Computed values

Ni4Hg3Si3 (space group Pm) was studied in SevenNet-0 (machine-learned potential) (remark: doubtful: it relaxed to a cell whose proportions differ from the given one's by over 8%), where its volume equals 16 Å³ per atom.

Within PET-OMAD-S (machine-learned potential), monoclinic Cd2 Se1 Te1 (space group Cm) (+2% biaxial strain parallel to (001)) is found to have a volume of 32 Å³ per atom.

Within PET-OMAD-S (machine-learned potential), PdNiGe2 (space group P21/m) (+2% biaxial strain in the (001) plane) is found to have a volume of 15 Å³ per atom.

Fe2CoPd (space group P4/mmm) was studied in SevenNet-0 (machine-learned potential) (remark: doubtful: it relaxed to a cell whose proportions differ from the given one's by over 8%), where its volume equals 12 Å³ per atom.

Within r²SCAN, cubic Na1 Sb1 (space group F-43m) is found to have a volume of 42 Å³ per atom. As measured, Na1 Sb1 (P21/c) has a volume of 29.80 Å³/atom (diffraction).

tetragonal Li4 Nb1 O4 (space group I4/m) (+1% biaxial strain parallel to (001)) was studied in PBEsol, where its volume equals 11 Å³ per atom.

LaIrGe3 (space group I4mm) (at 6 GPa) was studied in MACE-MPA-0 (machine-learned potential), where its volume equals 19 Å³ per atom.

Within PBE, ZrSi2Ge3 (space group I-4m2) is found to have a volume of 24 Å³ per atom.

Within PBE+U, orthorhombic Fe1 In1 O3 (space group Cmcm) is found to have a volume of 12 Å³ per atom. When Fe1 In1 O3 (P63/mmc) is measured, the volume is 11.67 Å³/atom (296 K, diffraction).

Within PET-MAD-S 1.6 (machine-learned potential), rhombohedral Ga2 P1 Sb1 (space group R3m) is found to have a volume of 24 Å³ per atom.

monoclinic N7 Ti6 Zr1 (space group C2/m) (+1.6% biaxial strain parallel to (001)) was studied in GFN1-xTB (tight binding), where its volume equals 9 Å³ per atom.

2H-tin disulfide (-1% [11-20] uniaxial strain) was studied in SevenNet-l3i5+D3(BJ) (machine-learned potential), where its volume equals 22 Å³ per atom.

Within SCAN, CdHgSSe (space group R3m) (-3% biaxial strain in the (0001) plane) is found to have a volume of 26 Å³ per atom.

Within rev-vdW-DF2, hexagonal Se2 Sn1 Zn1 (space group P-6m2) is found to have a volume of 31 Å³ per atom.

monoclinic Ge5 N8 Si1 (space group Pm) (-0.75% [001] uniaxial strain) was studied in PBEsol, where its volume equals 12 Å³ per atom.

Within PBEsol, monoclinic Bi1 Sb1 Se4 Tl2 (space group C2/m) is found to have a volume of 28 Å³ per atom.

Within r²SCAN+rVV10, Ti2CSe2 (space group I4/mmm) is found to have a volume of 19 Å³ per atom.

Within PET-OMat-S+D3(BJ) (machine-learned potential), CdZn3S4 (space group P3m1) (+3% biaxial strain in the (0001) plane) is found to have a volume of 22 Å³ per atom.

Within PET-OMat-S (machine-learned potential), trigonal C2 Si1 Ta1 (space group P3m1) is found to have a volume of 12 Å³ per atom.

Within PBE, tetragonal Co1 Sb9 Ti5 (space group P4/n) is found to have a volume of 21 Å³ per atom.

tetragonal Mo2 O12 Re1 Te1 (space group I4mm) was studied in PET-OMAD-S (machine-learned potential), where its volume equals 15 Å³ per atom.

Within GFN1-xTB (tight binding), monoclinic Ge1 Ni8 Si7 (space group Pm) (-2% biaxial strain parallel to (100)) (remark: doubtful: it relaxed to a cell whose proportions differ from the given one's by over 8%) is found to have a volume of 14 Å³ per atom.

Within PBE+D3(BJ), trigonal Ga4 Se1 Te3 (space group P3m1) is found to have a volume of 29 Å³ per atom.

monoclinic Ga1 In1 S6 Sc2 (space group Cm) (-2% biaxial strain parallel to (001)) was studied in PBEsol, where its volume equals 21 Å³ per atom.